Relaxed structures from a DFT study of cubic SrTiO3 (Pm-3m) with H on 2.08% of the O sites (1.0×10²¹ cm⁻³); periodic array of neutral dopants, at the undoped r2SCAN lattice

They can include metastable forms, forms that only their symmetry keeps from distorting, and reference structures, such as a clean host or a free molecule. Many lattices were held, and may come from another functional.

A doped cell (1 H, 47 O, 16 Sr and 16 Ti atoms), relaxed in r2SCAN on the undoped crystal's lattice:
80
Lattice="0 7.8133 7.8133 7.8133 0 7.8133 7.8133 7.8133 0" pbc="T T T"
O 1.874 1.888 0.02
H 0 1.953 1.953
Ti 2.038 1.953 1.953
O 3.885 1.953 1.953
O 5.843 3.9 2.025
Ti 5.867 5.853 1.954
O 9.688 7.833 2.019
O 1.874 2.019 3.887
Sr 0 3.933 3.933
Sr 3.916 3.921 3.925
Sr 7.813 3.914 3.914
O 1.958 5.791 3.906
O 5.855 5.929 3.906
Sr 3.897 7.799 3.925
Sr 7.813 7.787 3.933
O 5.939 9.701 3.887
O 5.859 3.905 5.794
O 9.772 7.814 5.791
O 3.907 1.958 5.86
Ti 5.867 1.952 5.853
O 9.772 3.906 5.929
O 0 5.86 5.86
Ti 1.955 5.86 5.86
O 3.907 5.86 5.86
Ti 5.859 5.86 5.86
O 7.813 5.86 5.86
Ti 9.768 5.86 5.86
O 11.72 5.86 5.86
O 5.859 7.815 5.926
O 13.668 7.814 5.929
O 3.907 9.762 5.86
Ti 5.867 9.768 5.867
O 7.813 9.767 5.908
Ti 9.76 9.766 5.867
O 9.768 11.719 5.926
O 5.939 2.019 7.833
Sr 3.897 3.921 7.795
Sr 7.813 3.933 7.787
O 5.855 5.791 7.814
O 1.958 5.929 7.814
O 9.768 5.926 7.815
Sr 0 7.787 7.787
Sr 3.916 7.799 7.795
Sr 7.813 7.806 7.806
Sr 11.71 7.795 7.799
O 9.784 9.695 7.82
O 5.843 9.839 7.82
Sr 7.813 11.727 7.806
O 5.859 13.607 7.815
O 9.688 3.887 9.701
O 5.843 7.82 9.695
O 13.752 7.833 9.701
O 9.784 11.713 9.695
Ti 5.867 5.867 9.766
O 7.813 5.908 9.767
Ti 9.76 5.867 9.768
O 11.72 5.86 9.762
O 9.784 7.82 9.839
Ti 5.886 9.767 9.767
O 7.813 9.767 9.767
Ti 9.74 9.767 9.767
O 11.741 9.767 9.767
Ti 13.589 9.767 9.767
O 13.752 11.7 9.832
O 7.813 13.626 9.767
Ti 9.76 13.667 9.766
O 11.72 13.673 9.772
O 5.859 5.926 11.719
Sr 7.813 7.806 11.727
O 5.843 9.695 11.713
O 9.784 9.839 11.713
Sr 11.71 11.738 11.735
O 9.768 13.607 11.719
Sr 11.73 15.609 11.735
O 9.768 7.815 13.607
O 7.813 9.767 13.626
O 13.668 11.719 13.605
Ti 9.76 9.768 13.667
Ti 13.672 13.673 13.673
Sr 11.73 11.738 15.612
